{"formula": "C5PbSi4", "sg": "R3m", "xc": "hybrid DFT (HSE06)", "theoretical direct band gap [eV]": 1.848}
{"formula": "Cl4Cs6O", "sg": "R-3c", "case": "+2% biaxial strain in the (0001) plane, other dimensions held", "xc": "PW91", "theoretical direct band gap [eV]": 2.015}
{"formula": "ReS2Te2V", "sg": "P-6m2", "xc": "rev-vdW-DF2", "E_form [eV/atom]": -0.30}
{"formula": "GeS (germanium(II) sulfide)", "case": "ultrathin sheet", "xc": "HSE06@PBE", "electron affinity (EA) [eV]": 3.05}
{"formula": "Ta2NbN3", "sg": "P-6", "case": "-0.75% biaxial strain in the (10-10) plane", "xc": "DFT (PBE)", "lattice constant c [Å]": 2.900, "density [g/cc]": 12.01, "average nearest-neighbor distance ⟨d_NN⟩ [Å]": 2.084, "shortest bond length from N to its first coordination sphere [Å]": 2.039, "longest N bond length in the first coordination shell [Å]": 2.182, "relative change in the (10-10) interplanar spacing [%]": 0.544}
{"formula": "Mg2PbSeTe2", "sg": "Cm", "case": "on the lattice of PbCd2SeTe2", "xc": "HSE06@PBE", "theoretical band gap E_g [eV]": 1.80}
{"formula": "AlInN2", "sg": "Pna2_1", "case": "+2% uniaxial strain along [010]", "xc": "DFT (PBE)", "theoretical direct band gap [eV]": 1.440, "experiment": "Al0.5In0.5N (alloy, wurtzite, P63mc): optical gap 2.56 eV (film, sputtered on sapphire, degenerate n-type 10^20-10^21 cm-3, Burstein-Moss shifted)"}
{"formula": "O8Ru3Ti", "sg": "C2/m", "case": "-1% uniaxial strain along [001]", "xc": "optB88-vdW", "DOS within ~0.4 eV of E_F [states/eV per atom]": 0.713, "ΔE vs. the undeformed cell [meV atom⁻¹]": 0.242, "uniaxial normal stress (compression negative) [GPa]": -0.743}
{"formula": "AsO10PSb2", "sg": "C2", "case": "-0.75% uniaxial strain along [001]", "xc": "PET-OMAD-S (machine-learned potential)", "ΔE vs. the undeformed cell [meV atom⁻¹]": 0.490, "uniaxial normal stress (compression negative) [GPa]": -1.608}
{"formula": "Pb2ZrHfO6", "sg": "Cm", "xc": "SevenNet-l3i5 (machine-learned potential)", "volume per atom [Å^3/atom]": 15.0}
{"formula": "ScSn2NbO6", "sg": "P4/mmm", "xc": "MACE-MPA-0 (machine-learned potential)", "volume per atom [Å^3/atom]": 13.9}
{"formula": "B2CrTi2", "sg": "P4/mbm", "xc": "PET-OMat-S (machine-learned potential)", "volume per atom [Å^3/atom]": 10.7}
{"formula": "CdO2Zn", "sg": "R3m", "case": "+1% biaxial strain in the (11-20) plane, other dimensions held", "xc": "PBE+D4", "min. optical phonon freq. at Γ (imag. as negative) [cm-1]": 58.87}
{"formula": "InNbO2S2", "sg": "P21", "xc": "DFT (PBEsol)", "volume per atom [Å^3/atom]": 15.7}
{"formula": "AgHf2", "sg": "I4/mmm", "case": "at 1.5 GPa", "xc": "DFT (PBEsol)", "ΔV/V [%]": -1.159}
{"formula": "NbO6RuSr2", "sg": "I4/m", "xc": "RPBE", "maximum local spin moment [μB]": 0.592}
{"formula": "Ba3Sn2Te7", "sg": "I4/mmm", "case": "at 2 GPa", "xc": "revPBE+D3(BJ)", "remark": "doubtful", "DOS within ~0.4 eV of E_F [states/eV per atom]": 0.315}
{"formula": "AsGeMgN", "sg": "P3m1", "xc": "DFT (PBEsol)", "min. optical phonon freq. at Γ (imag. as negative) [cm-1]": 123.6}
{"formula": "ZrCoBi", "sg": "F-43m", "xc": "DFT (PBE)", "remark": "without LO-TO splitting", "ω_max(Γ) [cm-1]": 213}
{"formula": "RbLaCuO3", "sg": "Imm2", "case": "at 2 GPa", "xc": "DFT (PBEsol)", "unit cell dimension a [Å]": 3.625, "b-axis lattice constant [Å]": 4.025, "lattice constant c [Å]": 12.27, "density [g/cc]": 6.231, "average nearest-neighbor distance ⟨d_NN⟩ [Å]": 2.096, "shortest bond length from La to its first coordination sphere [Å]": 2.226}
{"formula": "BiSbTe3", "case": "ultrathin sheet", "xc": "DFT-LDA", "remark": "doubtful: it includes the strain energy of another functional's geometry", "E_form [eV/atom]": -0.07}
{"formula": "In8Te3Se3S2", "sg": "Pm", "xc": "SevenNet-l3i5+D3(BJ) (machine-learned potential)", "volume per atom [Å^3/atom]": 31.1}
{"formula": "Ge2S3Se", "case": "ultrathin sheet", "xc": "LAK", "remark": "doubtful", "electron affinity (EA) [eV]": 5.52}
{"formula": "AlCr4CuS8", "sg": "F-43m", "case": "+2% uniaxial strain along [111], other dimensions held", "xc": "DFT (PBE)", "magnetic moment [μB/atom]": 0.86}
{"formula": "CSTl2", "sg": "R-3m", "xc": "RPBE", "remark": "doubtful: it includes the strain energy of another functional's geometry", "E_form [eV/atom]": 1.04}
{"formula": "GaB3N2P2", "sg": "Imm2", "case": "+1.6% biaxial strain in the (010) plane", "xc": "MACE-MPA-0+D3(BJ) (machine-learned potential)", "remark": "without LO-TO splitting", "ω_max(Γ) [cm-1]": 1063}
{"formula": "Cs4PtPdF12", "sg": "R-3m", "xc": "PET-MAD-S 1.6 (machine-learned potential)", "C44 [GPa]": 12.79}
{"formula": "InN4Sc2Y", "sg": "P4/mmm", "xc": "DFT (r2SCAN)", "E_form [eV/atom]": -1.53}
{"formula": "CdCoF4", "sg": "I4_1/a", "xc": "DFT (r2SCAN)", "maximum local spin moment [μB]": 2.760}
{"formula": "K2BiNbO6", "sg": "P4/mmm", "case": "at 10 GPa", "xc": "revPBE", "remark": "doubtful", "DOS within ~0.2 eV of E_F [states/eV per atom]": 0.204}
{"formula": "In3Ni2", "sg": "P-3m1", "xc": "DFT (PBE)", "unit cell dimension a [Å]": 4.438, "lattice constant c [Å]": 5.360, "density [g/cc]": 8.388, "average nearest-neighbor distance ⟨d_NN⟩ [Å]": 2.658, "experiment": "a = 4.39, c = 5.3 Å (δ', D5_13)"}
{"formula": "cubic perovskite BZO", "case": "at 5 GPa", "xc": "BLYP", "remark": "without LO-TO splitting", "ω_max(Γ) [cm-1]": 494, "experiment": "BaZrO3 (cubic perovskite, Pm-3m) at ambient pressure: highest zone-centre phonon 516 cm⁻¹ (single crystal, infrared reflectivity with Kramers-Kronig analysis)"}